Within PBEsol, the (010) face of ordered Ga0.75Al0.25P0.25As0.75 (space group Cm, No. 8) (7.9 Å thick film) is found to have a calculated Eg^dir of 1.462 eV.
Within PBE, the (010) face of ordered Ge0.125Si0.875 (space group Cmm2, No. 35) (H-terminated 9.5 Å slab) is found to have a calculated Eg^dir of 0.982 eV.
Within HSE06, a sheet of BiSbS2I2 (space group Pmc21) (1 layer) is found to have a calculated Eg^dir of 2.538 eV.
The (001) surface of CaMoO4 (space group I41/a) (13.8 Å film) was studied in HSE06@PBE, where its calculated Eg^dir equals 5.205 eV. When bulk CaMoO4 (I41/a) is measured, the band gap is 3.87 eV (powder, optical band gap).
The (001) face of anatase hafnia (space group I4_1/amd, No. 141) (13.1 Å thick film) was studied in HSE06@PBE, where its calculated Eg^dir equals 5.616 eV. Experiment gives bulk HfO2 (phase not stated) a smallest direct gap of 5.9 eV.
The (001) face of open-framework silicon (Si24) (space group Cmcm, No. 63) (H-terminated 12.8 Å slab) was studied in HSE06@PBE, where its calculated Eg^dir equals 1.199 eV. In experiments on bulk Si (Cmcm), the smallest direct gap is 1.39 eV (powder, optical absorption edge).
Within LDA, the (110) face of Na2PS3 (space group C2/m, No. 12) (16.7 Å thick film) is found to have a calculated Eg^dir of 2.991 eV.
Within HSE06@PBE, the (11-20) face of Li2NbBiO6 (space group R-3, No. 148) (5.3 Å thick film) is found to have a calculated Eg^dir of 2.557 eV.
A two-dimensional crystal of tetradymite-type Sb2SeTe2 (N = 3 layers) was studied in LDA (VWN), where its calculated Eg^dir equals 0.242 eV. Experimentally, bulk Sb2SeTe2 (R-3m) has a band gap of 0.34 eV (296 K, optical transmission).
The (010) face of Al3PAs2 (space group Cc, No. 9) (17.9 Å thick film) was studied in revPBE, where its calculated Eg^dir equals 1.408 eV.
The (100) surface of PbSbS2Br (space group C2/m) (6.8 Å film) was studied in WC, where its calculated Eg^dir equals 0.450 eV.
The (001) face of baddeleyite-type TaNO (10.2 Å thick film) was studied in AM05, where its calculated Eg^dir equals 1.788 eV. Experiment gives bulk TaNO (P21/c) a smallest direct gap of 2.67 eV (powder, optical).
copper(I) oxide (Cu2O) (space group Pn-3m, No. 224) was studied in r2SCAN, where its calculated Eg^dir equals 0.794 eV. As measured, Cu2O (Pn-3m) has a band gap of 2.1 eV (direct).
α-Bi2O3 (space group P21/c) was studied in HSE06@PBE, where its calculated Eg^dir equals 3.544 eV. When Bi2O3 (β, tetragonal, P-421c) is measured, the band gap is 2.58 eV.
A two-dimensional crystal of gallium(II) sulfide (GaS) (space group P6_3mc, No. 186) (N = 2 layers) was studied in r²SCAN+D3(BJ), where its calculated Eg^dir equals 2.768 eV. Experimentally, bulk GaS (P63/mmc) has a smallest direct gap of 2.79 eV (powder, diffuse reflectance).
YAl4N5 (space group C2/m) was studied in HSE06, where its calculated Eg^dir equals 3.594 eV.
The (110) surface of stishovite (SiO2) (space group P42/mnm) (8.9 Å film) was studied in HSE06@PBE, where its calculated Eg^dir equals 5.678 eV. Experimentally, bulk SiO2 (P42/mnm) has an optical gap of 8.75 eV (single crystal, 290 K, optical absorption threshold).
A two-dimensional crystal of gold(I) iodide (AuI) (space group P4_2/ncm, No. 138) (1L) was studied in rVV10, where its calculated Eg^dir equals 1.854 eV.
Within HSE06, a two-dimensional crystal of ordered InTe0.5Se0.5 (space group R3m, No. 160) (1L) is found to have a calculated Eg^dir of 1.916 eV.
Within PBEsol, the (100) face of In3P2As (space group I-4m2, No. 119) (8.4 Å thick film) is found to have a calculated Eg^dir of 1.080 eV.
Within r²SCAN+D3(BJ), cadmium chloride (CdCl2) (space group R-3m, No. 166) is found to have a calculated Eg^dir of 4.376 eV. Experiment gives it a band gap of 6.4 eV (single crystal, near-normal-incidence reflectance).
Within HSE06@PBE, a sheet of SnGe2S3Se3 (space group P31m) (2 layers) is found to have a calculated Eg^dir of 1.284 eV.
The (11-20) face of ordered AlAs0.5Sb0.5 (space group P3m1, No. 156) (8.4 Å thick film) was studied in PBEsol, where its calculated Eg^dir equals 1.285 eV.
The (100) face of Na2BiSbO4 (space group C2, No. 5) (14.7 Å thick film) was studied in HSE06, where its calculated Eg^dir equals 2.377 eV.
The (110) face of Na2PtH6 (space group Fm-3m, No. 225) (10.2 Å thick film) was studied in TPSS, where its calculated Eg^dir equals 4.053 eV.
A two-dimensional crystal of rhombohedral bismuth triiodide (N = 2 layers) was studied in r²SCAN+rVV10, where its calculated Eg^dir equals 2.782 eV. In experiments on bulk BiI3 (R-3), the smallest direct gap is 1.96 eV (single crystal, spectroscopic ellipsometry).
Within PBE0@PBE, a two-dimensional crystal of CdI2-type hafnium diselenide (N = 2 layers) is found to have a calculated Eg^dir of 3.034 eV. Experimentally, bulk HfSe2 (1T, P-3m1) has a smallest direct gap of 2.02 eV (reflectivity).
The (11-20) face of CaCd2P2 (space group P-3m1, No. 164) (4.3 Å thick film) was studied in PBE0@PBE, where its calculated Eg^dir equals 2.432 eV. In experiments on bulk CaCd2P2 (P-3m1), the band gap is 1.58 eV (powder, photoluminescence).
Within LDA, a sheet of Hf2ZrS6 (space group R-3) (2 layers) is found to have a calculated Eg^dir of 1.474 eV.
Mo2SSe3 (space group P2/m) was studied in r²SCAN+D3(BJ), where its calculated Eg^dir equals 1.383 eV.
Within MS2, the (010) face of CsRbSiBrI5 (space group Imm2, No. 44) (4.0 Å thick film) is found to have a calculated Eg^dir of 1.490 eV.
Within HSE06@PBE, a sheet of Mo2S3Se (space group P21/m) (1 layer) is found to have a calculated Eg^dir of 2.279 eV.